{"compound": "magnesium germanide Mg5Ge", "space_group": "R32", "system": "(10-10) surface plane, 4.7 Å film", "method": "DFT-PBEsol", "remark": "doubtful: it includes the strain energy of another functional's geometry", "surface energy γ [J/m²]": 0.82}
{"compound": "ordered In0.25Ga0.25Al0.5N", "space_group": "P-42m", "system": "neutral In vacancy defect, 32-atom cell", "method": "DFT (LDA)", "total magnetic moment per cell [Bohr magnetons]": 3, "largest on-site spin moment [Bohr magnetons]": 0.464}
{"compound": "YAuPb", "space_group": "F-43m", "system": "(110) surface, 7.1 Å film", "method": "DFT-PBEsol", "surface energy γ [J/m²]": 1.21}
{"compound": "lithium yttrium silver phosphide LiYAgP2", "space_group": "P2/m", "system": "neutral Y-on-Li antisite defect, 30-atom cell", "method": "DFT-PBEsol", "average DOS within approximately ±0.4 eV of the Fermi level [states/eV per atom]": 0.348}
{"compound": "ordered Zr0.5Ti0.5Ga0.25Al0.75", "space_group": "P2/m", "method": "MACE-MPA-0 (machine-learned potential)", "ΔE_f [eV atom⁻¹]": -0.41}
{"compound": "CuPt-ordered Ga0.5Al0.5As (11-20) surface", "system": "16.0 Å film", "method": "DFT (LDA)", "electron affinity [eV]": 4.46}
{"compound": "wurtzite cadmium(II) telluride", "method": "DFT-PBEsol", "atomic volume [Å³/atom]": 33.9, "experiment": "CdTe (F-43m): volume = 34.01 Å³/atom (diffraction)"}
{"compound": "lithium manganese arsenide LiMnAs", "space_group": "P4/nmm", "system": "Li-site Zn, 1 in 8", "method": "DFT (LDA)", "remark": "doubtful", "average DOS within approximately ±0.4 eV of the Fermi level [states/eV per atom]": 0.357}
{"compound": "ordered Cd0.5Zn0.5Se0.5Te0.5", "space_group": "Cm", "system": "neutral Zn-on-Cd antisite defect, under +2.25% of biaxial strain in the (11-20) plane (on the ordered crystal's own axes), 32-atom cell", "method": "PBE0@PBE", "computed largest gap near E_F [eV]": 1.758, "computed energy separation between the highest filled and lowest empty states [eV]": 1.758}
{"compound": "Cd2MgSeTe2", "space_group": "P3m1", "method": "HSE06@PBE", "computed E_gap [eV]": 1.33}
{"compound": "ordered Mg1.5Zn0.5SnO4", "space_group": "R-3m", "method": "DFT-PBE", "polycrystalline transverse sound velocity [km s⁻¹]": 3.474, "Θ_D (elastic) [K]": 509.0}
{"compound": "In4SbAs3", "space_group": "P-43m", "method": "DFT-PBE", "highest Gamma-point phonon wavenumber of the calculated cell [cm⁻¹]": 190.4, "InSb–InAs mixing energy (F-43m endmembers as reference) [meV atom⁻¹]": 16.97}
{"compound": "gallium niobium nitride Ga3Nb3N8", "space_group": "Pm", "system": "Ga-site Sn (site 2 of 3), 1 in 6", "method": "MACE-MPA-0 (machine-learned potential)", "energy of substitution [eV]": 1.23}
{"compound": "titanium cobalt silicide TiCoSi", "space_group": "P31m", "system": "neutral Ti vacancy defect, 27-atom cell, from the pure elements", "method": "DFT-PBE", "energy of formation [eV]": 3.09}
{"compound": "Sn2Pb5GeTe2Se6", "space_group": "Cm", "method": "DFT (LDA)", "remark": "doubtful: it includes the strain energy of another functional's geometry", "SnGe3TeSe3–SnPb3TeSe3 mixing energy (Pm endmembers as reference) [meV atom⁻¹]": 26.79}
{"compound": "yttrium indium nitride YIn2N3", "space_group": "P-3m1", "system": "neutral N vacancy defect (next to 3 In and 3 Y), 24-atom cell", "method": "DFT-PBEsol", "remark": "doubtful: the moment doesn't fit the electron count, so bands are partly filled on this k-mesh", "total magnetic moment per cell [Bohr magnetons]": 0.625, "largest on-site spin moment [Bohr magnetons]": 0.022}